Calculated properties

## Hg3S2Se [R3m]
LDA results
formation enthalpy: -0.22 eV/atom

## Nb1 O3 Pb1 [Pm-3m]
MACE-MPA-0 (machine-learned potential) results
formation enthalpy: -2.07 eV/atom

## CuCoSnSe4 [Imma]
GGA-PBEsol results
formation enthalpy: -0.30 eV/atom

## UReB3 [P63/mmc], +2.4% biaxial strain in the (0001) plane
r²SCAN results
mean atomic volume: 11.7 A^3/atom
experiment: unstrained UReB3 (P63/mmc): volume 11.40 Å³/atom (diffraction)

## orthorhombic antiperovskite Ca3SiO [Pnma], at 1.5 GPa
HSE06 results
computed minimum vertical band gap: 0.599 eV
experiment: Ca3SiO (Pnma) at ambient pressure: band gap 0.87 eV (powder, diffuse reflectance)

## Co5 Ni4 Ti1 [P4/mmm]
GGA-PBEsol results
computed energy band gap: 0.00 eV

## Al2 Be1 P2 [P6_3/mmc]
HSE06 results
computed energy band gap: 0.00 eV

## Au1 Ca1 Sb1 [P6_3mc], +1.6% biaxial strain in the (10-10) plane
PET-OMat-S (machine-learned potential) results
E(ε) − E(0): 2.740 meV per atom
average in-plane normal stress (+ tensile, − compressive): 1.081 GPa

## Nb1 O8 Rb3 [I-42m]
evGW@r2SCAN results
computed energy band gap: 7.01 eV

## YZn2SbO6 [R3]
r²SCAN results
mean atomic volume: 11.9 A^3/atom

## Mo1 Pt2 Se8 V1 [P2/m]
PBEsol+DMFT results
highest long-lived on-site d-electron moment in the paramagnetic (PM) phase: 1.488 μB
instantaneous d-shell moment (maximum over sites): 2.190 μB
m*/m_band: 2.452

## Cu1 Fe1 Hf4 P2 [Pm]
PBEsol+DMFT results
highest long-lived on-site d-electron moment in the paramagnetic (PM) phase: 0.355 μB
instantaneous d-shell moment (maximum over sites): 1.762 μB
m*/m_band: 1.166

## bismuth disulfide [C2/m]
B3PW91 results
computed energy band gap: 2.27 eV
experiment: BiS2 (monoclinic high-pressure phase, C2/m): band gap 1.1 eV (powder, UV-Vis-NIR spectroscopy)

## C11b Cr2Al [I4/mmm], -1% uniaxial strain along [100]
GGA-PBEsol results
electronic density of states near the Fermi level (within about 0.2 eV): 0.856 states/eV per atom
⟨v_F⟩: 2.736 10⁵ m/s
E(ε) − E(0): 1.139 meV per atom
σ_uniaxial (tensile > 0): -3.047 GPa

## Al1 Au1 [P2_1/m], +0.5% uniaxial strain along [001]
r²SCAN results
a-axis lattice constant: 6.370 Å
lattice parameter b: 3.323 Å
length of lattice vector c: 6.472 Å
ρ: 10.87 g/cm3
average distance from each atom to its closest neighbor: 2.602 Å
d_min(Au–first shell): 2.591 Å
experiment: unstrained Al1 Au1 (monoclinic B31, P21/m): density 10.7 g/cm³

## Mo1 S2 Se2 Ta1, 2D form
HSE06 results
electronic density of states near the Fermi level (within about 0.2 eV): 0.255 states/eV per atom

## Co1 Ru8 [I4/mmm], on the lattice of Fe8Co
GGA-PBEsol results
computed energy band gap: 0.00 eV

## Ga1 Ni1 O6 Si2 [R3], R3 order with 50% unlike pairs
r²SCAN results
maximum atom-resolved spin moment: 1.634 μB
energy per atom referenced to the R3-ordered phase with 100% unlike pairs: -133.2 meV per atom

## hafnium silicate [F-43m]
LDA results
computed energy band gap: 4.70 eV
experiment: HfSiO4 (amorphous): band gap 6.0 eV

## Au1 Pd4 [I4/mmm]
EAM (force field) results
mean atomic volume: 15.2 A^3/atom

## Co3 Ni1 Si6 Ta2 [R3m], at 9 GPa
r²SCAN results
a-axis lattice constant: 3.771 Å
length of lattice vector c: 38.63 Å
ρ: 8.019 g/cm3
average distance from each atom to its closest neighbor: 2.281 Å
d_min(Ni–first shell): 2.306 Å
distance from nickel to the furthest atom in its first coordination sphere: 2.316 Å

## Mg3 Pb1 S6 Zn2 [P1]
GGA-PBEsol results
mean atomic volume: 21.9 A^3/atom

## CsRb3P2Br10 [Pmm2], at 1 GPa
HSE06 results
remark: doubtful
conduction-band effective mass: 0.57 m_e

## C2 Fe2 Pr1 [I4/mmm]
WC results
net magnetization: 0.32 μB per atom

## Br3 Ca1 In1 [Pnma]
r²SCAN results
directional harmonic mean hole mass ⟨1/m_h*⟩⁻¹: 1.151 m_e

## wurtzite-stannite Cu2CdGeS4 [Pmn21], +0.8% uniaxial strain along [001]
PET-OMAD-S (machine-learned potential) results
E(ε) − E(0): 0.411 meV per atom
σ_uniaxial (tensile > 0): 0.865 GPa

## Ge2 Ni2 Np1 [P4/mmm], +1.5% uniaxial strain along [001]
GGA-PBEsol results
remark: doubtful
a-axis lattice constant: 3.932 Å
length of lattice vector c: 9.955 Å
d_min(Ni–first shell): 2.327 Å

## NbWMoS6 [P3m1], +3% uniaxial strain along [11-20]
r2SCAN+D3(BJ) results
mean atomic volume: 18.5 A^3/atom

## Fe3Zn [R-3m]
PET-OMat-S (machine-learned potential) results
second-order elastic constant C44: 72.79 GPa
Hill-averaged Poisson ratio: 0.263
v_L (polycrystal): 5.349 km s⁻¹
polycrystalline shear wave velocity: 3.032 km s⁻¹
θ_D from the mean sound velocity: 448.8 K

## C20H14N2 [P-1], at 1 GPa
DD-RSH-CAM results
computed energy band gap: 3.73 eV

## Cr2Te2ClI [Pmm2]
rev-vdW-DF2 results
electronic density of states near the Fermi level (within about 0.2 eV): 0.265 states/eV per atom
electron spin polarization in an energy window around E_F: 73.48 %
maximum atom-resolved spin moment: 3.099 μB

## modified spinel zinc silicate, -1.2% biaxial strain in the (100) plane
r²SCAN results
directional harmonic mean hole mass ⟨1/m_h*⟩⁻¹: 1.230 m_e
E(ε) − E(0): 2.987 meV per atom
average in-plane normal stress (+ tensile, − compressive): -3.972 GPa